Simulation summary

ZrVNi4 (space group F-43m), (210) surface by DFT (r2SCAN) -> E_vac − EF 3.97 eV
wurtzite cadmium(II) oxide by DFT (r2SCAN) -> cell volume per atom 16.2 A^3/atom; vs measured: CdO (Fm-3m): volume 12.94 Å³/atom (diffraction)
L10 MnGa by OFR2 -> net spin moment 1.27 μB/atom
Ba₅As₃O (space group #140) by r²SCAN+rVV10 -> crystal density 5.31 g/cm3, formation energy ΔEcp relative to the most competing phases 40 meV per atom, cohesive energy of the solid 4.24 eV per atom
Ca₂Al₂Ge₂Te (space group #166) by DFT (r2SCAN) -> K0 56 GPa
NiFe₂InTe₃ (space group #12) by DFT (r2SCAN) -> elastic shear modulus 19 GPa, Young's modulus (Y) 49 GPa
LiTa₃N₄ (space group #221) by DFT (r2SCAN) -> crystal density 12.51 g/cm3, formation energy ΔEcp relative to the most competing phases 156 meV per atom, cohesive energy of the solid 6.80 eV per atom, density of states at the Fermi energy 0.26 per eV per atom
Ir₃Pd₁₃Sb₁₆ (space group #164) by DFT (r2SCAN) -> elastic shear modulus 37 GPa, Young's modulus (Y) 101 GPa